- ordered Ge0.5Si2.5N4 (I-4), neutral Si vacancy (V_Si) (site 1 of 2), 56-atom host supercell: DFT-LDA total magnetization of the cell 4 μB, largest atomic spin magnetic moment 0.413 μB
- silver tin diselenide (R-3m), neutral Ag on the Sn site (Ag_Sn), 28-site supercell, all Δμ = 0 relative to the elemental phases: SevenNet-l3i5 (machine-learned potential) formation energy E_f 0.7 eV
- ε-SnAg3 (Pmmn), (100) surface plane, 9.6 Å slab: WC electronic density of states near the Fermi level (within about 0.2 eV) 0.241 states/eV per atom
- WSSe (P-3m1), sheet, 1 layer: DFT-LDA (remark: doubtful) EA 3.5 eV
- PbCdBr4 (P2/m), neutral Cd-on-Pb antisite, 24-atom cell: rev-vdW-DF2 calculated largest spacing between adjacent energy levels near the Fermi level 2.482 eV, calculated E_LUMO − E_HOMO 2.482 eV
- ordered In0.5Ga0.5Te (R-3m), Hg atom occupying a Ga lattice site (Hg_Ga), 1 out of 7: GGA-PBEsol lattice parameter a 4.255 Å, c 20.69 Å, average bond length at the dopant site (6 nearest neighbors) 3.027 Å, per-atom volume change ΔV/V0 0.700 %
- Cu3Au-type Ni3Mn, (111) surface plane, 6.2 Å slab: GGA-PBE total magnetic moment per atom 1.4 μB/atom
- ZnPbSSe (P6_3mc), (10-10) surface plane, 6.8 Å slab: HSE06@PBE EA 3.2 eV
- silicon phosphide (C2/m), two-dimensional structure, 2 ML: r²SCAN calculated smallest valence-to-conduction band gap at the same k-point 1.615 eV; vs observed: bulk SiP (Cmc21): band gap = 1.71 eV
- MoW2Si6 (C222): GGA-PBE lowest zone-center optical phonon frequency (negative if imaginary) 153.2 cm^-1
- TlIn (Imma), (110) surface, 11.3 Å film: GGA-PBE vacuum work function 3.6 eV
- Mn3CdTe4 (P-3m1), (10-10) surface plane, 11.0 Å slab: RPBE (remark: not the ground state) vacuum work function 4.6 eV